Computed values

crystal	space group	case	functional	result	lab value
CuAu-ordered Ga₀.₅Al₀.₅As	P-4m2	+0.8% uniaxial strain along [001]	GFN1-xTB (tight binding)	V/N 22.9 A^3/atom	-
trigonal CdSb₂O₆	P-31m	-	DFT (PBEsol)	V/N 12.9 A^3/atom	-
tetragonal ordered Ga₀.₅Al₀.₅Sb	P-4m2	+2.4% biaxial strain in the (001) plane	DFT (PBEsol)	K0 47 GPa	-
α-Sc	-	at 1.5 GPa	DFT (PBE)	in-plane ρλ product 13.80 10⁻¹⁶ Ω m²; (ρλ)_c 5.133 10⁻¹⁶ Ω m²	-
3C-SiC	-	at 6 GPa	GLLB-SC	theoretical bandgap energy 2.48 eV	SiC (3C, F-43m) at ambient pressure: band gap 2.36 eV (298 K)
hexagonal close-packed Ti	-	-	DFT (r2SCAN)	average DOS within approximately ±0.2 eV of the Fermi level 0.902 states/eV per atom; mean carrier speed at the Fermi energy 3.159 10⁵ m/s; Drude ħω_p (rms average over x, y and z) 3.916 eV; ab-plane unscreened plasma frequency 3.857 eV; c-axis unscreened plasma energy 4.032 eV; ρ × λ (directional average) 12.02 10⁻¹⁶ Ω m²	plasma energy 2.52 eV (Drude fit by eye to infrared optical constants)
trigonal Ta₃MoC₂	P3m1	-	RPBE	average DOS within approximately ±0.2 eV of the Fermi level 0.316 states/eV per atom	-
RhCuAl4	I422	-	DFT (PBEsol)	G_VRH 37.27 GPa; Hill Young's modulus EH 101.8 GPa; elastic modulus C11 165.3 GPa; elastic modulus C12 134.2 GPa; elastic modulus C13 81.68 GPa; elastic modulus C33 213.0 GPa	-
3R-CaSi2	R-3m	at 4 GPa	DFT (PBEsol)	average DOS within approximately ±0.2 eV of the Fermi level 0.255 states/eV per atom; mean carrier speed at the Fermi energy 4.079 10⁵ m/s; Drude ħω_p (rms average over x, y and z) 2.516 eV; c-axis unscreened plasma energy 3.014 eV; ρ × λ (directional average) 35.23 10⁻¹⁶ Ω m²; in-plane ρλ product 36.75 10⁻¹⁶ Ω m²	-
cubic HfAu₂Sn	Fm-3m	-	HSEsol	theoretical bandgap energy 0.00 eV	-
PtCuAl3	P3m1	-	SevenNet-0 (machine-learned potential)	E_form -0.63 eV per atom	-
hcp Mg	-	at 8 GPa	PET-OMAD-S (machine-learned potential)	V/N 19.1 A^3/atom	Mg (P63/mmc) at ambient pressure: volume 23.24 Å³/atom (diffraction)